Calculated properties

Formula & Symmetry & Case & Functional & Remark & Result & observed \\
\hline
Rh$_5$PtAu$_2$Zn$_4$ & I4/mmm, #139 & - & HISS & - & calculated energy band gap 0.0 eV & - \\
Ga3Al3B2As8 & R3m & - & HSE06 & - & calculated energy band gap 0.9 eV & - \\
TaIrRhZn & Imm2, #44 & - & LDA & - & N(E) within ~0.4 eV of E$_F$ 0.310 states/eV per atom & - \\
La$_6$SbPSe$_4$ & C2/m, #12 & - & r2SCAN & - & enthalpy of formation -2.1 eV atom⁻¹ & - \\
AgGa$_2$AsS$_2$ & I-4m2, #119 & - & HISS & - & calculated energy band gap 1.7 eV & - \\
Be$_2$Al$_2$Si$_2$P$_5$N & P1, #1 & - & HSE06 & doubtful: it includes the strain energy of another functional's geometry & ΔH$_{mix}$ relative to BeAlSiN$_3$ (Cc) and BeAlSiP$_3$ (Cc) 154.7 meV atom⁻¹ & - \\
YTaO4 & I41/amd & on the lattice of YVO4 & DD-r2SCANH & - & calculated smallest valence-to-conduction band gap at the same k-point 7.490 eV & unstrained YTaO4 (C2/c): band gap = 5.0 eV (transmittance) \\
TaMn & Pm-3m, #221 & - & LDA & - & average volume per atom 14 Å3/atom & - \\
ordered In$_{0.25}$Ga$_{0.25}$Al$_{0.5}$Sb & P-42m, #111 & - & LDA & - & bulk modulus K 54 GPa & - \\
Mo$_2$Co & I4/mcm, #140 & - & r2SCAN & without LO-TO splitting & highest phonon wavenumber at q = 0 (without LO–TO splitting) 327 cm^-1 & - \\
Na$_2$CdHfSe$_2$Te$_2$ & Fmm2, #42 & - & HSE06 & without LO-TO splitting & highest phonon wavenumber at q = 0 (without LO–TO splitting) 227 cm^-1 & - \\
Pt$_2$Zn$_2$Si & P-3m1, #164 & - & r2SCAN+SOC & - & average volume per atom 16 Å3/atom & - \\
Ti$_4$Cr & I4/m, #87 & -3% biaxial strain in the (001) plane & PBEsol & - & N(E) within ~0.2 eV of E$_F$ 1.457 states/eV per atom; strain-induced change in total energy 19.61 meV atom⁻¹; average in-plane normal stress (+ tensile, − compressive) -6.840 GPa & - \\
ordered Ba$_{0.5}$Sr$_{0.5}$NbO$_3$ & Fm-3m, #225 & at 2.5 GPa & PET-OMat-S (machine-learned potential) & - & lowest q = 0 optical phonon frequency ν$_{opt}$ (minus sign if imaginary) 58.35 cm^-1 & - \\
Cs2PdF6 & P-3m1 & at 5 GPa & LDA & - & average volume per atom 15 Å3/atom & Cs2PdF6 (Fm-3m) at ambient pressure: volume = 20.25 Å³/atom (diffraction) \\
CoIrGe2 & Pmc21 & - & SevenNet-l3i5 (machine-learned potential) & - & bulk modulus K 152 GPa & - \\
Cu$_2$ZnSnS$_2$Te$_2$ & Fmm2, #42 & at 4 GPa & rev-vdW-DF2 & - & average volume per atom 23 Å3/atom & - \\
Ti2NiPtGe2 & P-4m2 & - & vdW-DF-cx & doubtful: it includes the strain energy of another functional's geometry & ΔH$_{mix}$ relative to TiPtGe (F-43m) and TiNiGe (F-43m) 19.58 meV atom⁻¹ & - \\
Y$_2$Sb & P4/nmm, #129 & - & HISS & - & calculated energy band gap 0.0 eV & - \\
Ir$_4$Cu$_3$ & R3, #146 & at 20 GPa & HSE12 & - & N(E) within ~0.2 eV of E$_F$ 0.546 states/eV per atom & - \\
ordered Mg$_{0.25}$Hg$_{0.75}$O & Pmmm, #47 & - & r2SCAN & - & average volume per atom 14 Å3/atom & - \\
beta-MoGe2 & I4/mmm & - & rSCAN & - & N(E) within ~0.2 eV of E$_F$ 0.160 states/eV per atom; mean magnitude of the group velocity on the Fermi surface 4.151 10⁵ m/s & - \\
ordered PbSnS$_{1.5}$Te$_{0.5}$ & Cm, #8 & - & r2SCAN+rVV10 & - & average volume per atom 27 Å3/atom & - \\
ordered In$_{0.6}$Al$_{0.4}$P & R3m, #160 & - & PBEsol & - & C$_{13}$ 41.70 GPa; C$_{33}$ 141.3 GPa; C$_{44}$ 31.86 GPa; Poisson's ratio (Voigt–Reuss–Hill average) 0.288; empirically estimated Vickers hardness 5.509 GPa; longitudinal wave velocity of the polycrystalline aggregate 5.578 km/s & - \\
Sr$_2$Au & Pnnm, #58 & -1.2% biaxial strain in the (010) plane & PBEsol & without LO-TO splitting & highest phonon wavenumber at q = 0 (without LO–TO splitting) 133 cm^-1 & - \\
Pt$_3$SeS$_3$Te$_2$ & P3m1, #156 & - & HSE06+D3(BJ) & - & N(E) within ~0.2 eV of E$_F$ 0.265 states/eV per atom & - \\
BiSb$_3$S$_6$ & Cm, #8 & at 1.5 GPa & HSE06+D3(BJ) & - & calculated energy band gap 0.9 eV & - \\
Mg$_3$WP$_3$ & Cmcm, #63 & - & r2SCAN & - & density 4.496 g/cc; mean nearest-neighbour distance 2.477 angstrom; a-axis lattice constant 9.761 angstrom; b-axis length 10.39 angstrom; lattice parameter c 5.095 angstrom; ⟨d⟩ from the P site to its 6 NNs 2.603 angstrom & - \\
rammelsbergite (NiAs2) & Pnnm & - & PBEsol & - & Debye temperature Θ$_D$ from the average sound velocity 376.6 K & - \\
Sr$_3$Sc$_2$Au$_2$O$_5$Se$_2$ & I4/mmm, #139 & - & r2SCAN & - & lowest q = 0 optical phonon frequency ν$_{opt}$ (minus sign if imaginary) -71.43 cm^-1 & - \\
KGaSnSeS3 & P1 & - & PBEsol & - & m$_e$* 0.40 mₑ & - \\
YRh$_2$B$_2$ & Fddd, #70 & - & PET-OMAD-S (machine-learned potential) & - & average volume per atom 14 Å3/atom & - \\